DFT results

* Ga3Al2Sb5 (I-4m2, #119), (1 0 0) surface, 4.4 Å thick film: PBE+D3(BJ) ionization potential 4.8 eV
* GaAl2N3 (Cmc21, #36), (1 0 0) surface, 14.1 Å thick film: PBEsol ionization potential 5.9 eV
* alpha-cristobalite GeO2 (P41212, #92), (0 0 1) surface, 5.5 Å thick film: PBE ionization potential 8.1 eV
* B1 NaH, (1 1 0) surface, 6.8 Å thick film: HSE06 ionization potential 4.9 eV
* InAlSSe, isolated sheet: r2SCAN (remark: doubtful) ionization potential 5.7 eV
* WMoS3Se (Cm, #8), isolated sheet, 1 ML: r2SCAN (remark: doubtful) ionization potential 6.1 eV
* hexagonal La2O3 (P-3m1, #164), (0001) surface, 6.2 Å thick film: PBE+D3 ionization potential 5.7 eV
* Cu2InAlO4 (P-3m1, #164), (10-10) surface, 10.6 Å thick film: r2SCAN ionization potential 4.9 eV
* GeSiO4 (P-421m, #113), (1 0 0) surface, 8.6 Å thick film: PBEsol ionization potential 8.4 eV
* ScSbSeSTe, isolated sheet: LDA (remark: doubtful) ionization potential 6.4 eV
* orthorhombic GeS (Pnma, #62), isolated sheet, 3L: r2SCAN ionization potential 5.2 eV [measured: GeS (orthorhombic (GeS-type, Pnma)): ionisation energy = 5.7 eV (photoemission)]
* In2SeS (R3m, #160), isolated sheet, 3L: r2SCAN+D3(BJ) (remark: doubtful) ionization potential 5.8 eV
* SnSb2Te4 (R-3m, #166), isolated sheet, 2L: HSE06 ionization potential 4.9 eV
* Ga2AlN3 (P3m1), (11-20) surface, 9.5 Å film: PBEsol ionization potential 5.8 eV
* SnGeSTe (Cm), (010) surface, 6.3 Å film: HSE06@PBE ionization potential 4.9 eV
* MgHg2Te3 (I-4m2, #119), (1 0 0) surface, 4.6 Å thick film: PBEsol ionization potential 5.3 eV
* Ga3PAs2 (Imm2), (010) surface, 11.8 Å film: PBE+D3 ionization potential 5.0 eV
* Sn2SSe, isolated sheet: LDA ionization potential 4.3 eV
* Zr2N2ClBr (R3m, #160), isolated sheet, 2L: HSE06 (remark: doubtful) ionization potential 6.7 eV
* HfSiC2 (R3m, #160), (11-20) surface, 8.2 Å thick film: PBEsol ionization potential 3.8 eV
* Sc2GeHfO7 (Cm, #8), (0 1 0) surface, 4.4 Å thick film: BLYP ionization potential 5.6 eV
* InAlPSb (R3m, #160), (11-20) surface, 8.5 Å thick film: PBEsol ionization potential 5.1 eV
* Hg3B2O6 (R-3c, #167), isolated sheet, 1 ML: PBE+D3(BJ) ionization potential 6.5 eV
* InN, (11-20) surface, 7.0 Å thick film: LDA ionization potential 5.6 eV
* α-GeSe (Pnma), sheet, 1 layer: HSE06@PBE ionization potential 4.7 eV [measured: GeSe (orthorhombic (GeS-type, Pnma)): ionisation energy = 5.47 eV (photoemission)]
* Ga6Te3Se2S, isolated sheet: PBE+D3 (remark: doubtful) ionization potential 5.0 eV
* rh-In2O3, (0001) surface, 9.8 Å thick film: HSE06@PBE ionization potential 7.6 eV [measured: In2O3 (Ia-3): ionisation energy = 8.15 eV]
* BaSrZn2O2S2 (Amm2, #38), (0 1 0) surface, 9.6 Å thick film: PBEsol ionization potential 4.7 eV
* Hf3Se5S (P31m, #157), isolated sheet, 1 ML: rSCAN ionization potential 6.0 eV
* Sb2Se3 (Pnma, #62), isolated sheet, 1 ML: HSE06@PBE ionization potential 5.5 eV [measured: Sb2Se3 (orthorhombic, Pbnm setting, Pnma): ionisation energy = 5.13 eV ((100) face, XPS valence band edge and secondary electron cut-off)]
* GeSiN2O (P21, #4), (1 0 0) surface, 14.4 Å thick film: PBEsol ionization potential 6.8 eV
* InI (Cmcm, #63), (0 0 1) surface, 9.4 Å thick film: BLYP ionization potential 4.9 eV